DFT results

Compound	Symmetry	System	Theory	Remark	Computed band gap [eV]	lab value
CsCl-type RuAl	-	+3% [001]/[110] shear strain	HISS	-	0.00	unstrained RuAl (Pm-3m): band gap = 0 eV (metallic, no gap)
B1 CsCl	-	-	HSE06@PBE	-	6.27	CsCl (Pm-3m): band gap = 8.3 eV
vanadium nickel silicide (VNi2Si2)	I4/mmm	-	hybrid DFT (HSE06)	-	0.00	-
HgIn4P4Te	R3m	-	EV93	doubtful: the gap is so narrow that the bands may be crossed or inverted	0.13	-
Hg2GeSiP4	I-4	-	hybrid DFT (HSE06)	-	1.50	-
PtZrSnSe6	P312	-	hybrid DFT (HSE06)	-	1.22	-
Nb-Mo compound NbMo	Pm-3m	-	hybrid DFT (HSE06)	-	0.00	-
yttrium scandium niobium carbide (YScNb3C4)	Cm	biaxially strained by -2.4% in the (001) plane	hybrid DFT (HSE06)	-	0.00	-